First-principles data

Calculations on Y2PdZnO6 [R-3, No. 148] with BEEF-vdW yield a volume of 12.3 Å³ per atom.
Calculations on HfZr3CN3 [Pm-3m, No. 221] with BEEF-vdW yield a volume of 12.3 Å³ per atom.
With r2SCAN, we obtain for Pb2TiZrO6 [P4mm] a volume of 13.7 Å³ per atom.
With SCAN, we obtain for ordered ScTe0.5S0.5 [P6_3/mmc, No. 194] ((0001) in-plane biaxial strain of -3.6%) a volume of 20.1 Å³ per atom.
Calculations on InGa2Te2Se [Cm] with r2SCAN+rVV10+SOC yield a volume of 30.6 Å³ per atom.
Calculations on Sr2Zn3Ge [Pmm2, No. 25] with PET-OMat-S (machine-learned potential) yield a volume of 25.8 Å³ per atom.
Calculations on ZnZr2N [R-3m, No. 166] with r2SCAN yield a volume of 16.1 Å³ per atom.
Calculations on Cd3Zn4Se7 [R3m, No. 160] with PET-OMat-S (machine-learned potential) yield a volume of 26.2 Å³ per atom.
With PBEsol, we obtain for Zn6S2SeTe3 [P3m1, No. 156] a volume of 24.0 Å³ per atom.
With SCAN+rVV10, we obtain for CaSc2AlO [P4/mmm, No. 123] a volume of 18.2 Å³ per atom.
With PBEsol, we obtain for BaPtH2 [R-3m, No. 166] (remark: doubtful: it relaxed to a cell whose proportions differ from the given one's by over 8%) a volume of 18.1 Å³ per atom.
Calculations on Sn2Bi2Te2S3 [Cm] with r2SCAN yield a volume of 31.3 Å³ per atom.
With PBEsol, we obtain for Sc2VZnN [P4/mmm, No. 123] a volume of 14.9 Å³ per atom.
Calculations on TiRhCu [C2/c] (+1.5% biaxial strain in the (010) plane) with HSE06 yield a volume of 14.1 Å³ per atom.
With HSE06, we obtain for YNi4Cu [F-43m, No. 216] a volume of 13.2 Å³ per atom.
With vdW-DF-cx, we obtain for YHBrI [P6_3mc, No. 186] a volume of 23.8 Å³ per atom.
With r2SCAN, we obtain for SrO2 [I4/mmm, No. 139] a volume of 13.9 Å³ per atom. Measurements on it find a volume of 13.76 Å³/atom (diffraction).
With r2SCAN, we obtain for TiNi3 [Fmmm] a volume of 11.5 Å³ per atom. Experiment gives TiNi3 (P63/mmc) a volume of 11.67 Å³/atom (diffraction).
With PET-OMat-S (machine-learned potential), we obtain for WC-type TaC a volume of 11.6 Å³ per atom. As measured, TaC (Fm-3m) has a volume of 11.04 Å³/atom (diffraction).
Calculations on SrCdSn2P4 [I-4, No. 82] with r2SCAN+D3(BJ)-ATM yield a volume of 27.5 Å³ per atom.
Calculations on magnesite (MgCO3) [R-3c] with r2SCAN+D4 yield a volume of 9.2 Å³ per atom. In experiments on it, the volume is 9.29 Å³/atom (diffraction).
With PBEsol+D3, we obtain for zincblende HgSe ((110) in-plane biaxial strain of -2%) a volume of 27.5 Å³ per atom. Measurements on unstrained HgSe (F-43m) find a volume of 28.15 Å³/atom (diffraction).
Calculations on WO3 [P4/nmm, No. 129] with PBEsol yield a volume of 13.9 Å³ per atom. In experiments on it, the volume is 13.83 Å³/atom (diffraction).
With PBEsol, we obtain for BeScAlSe4 [I-4] a volume of 24.0 Å³ per atom.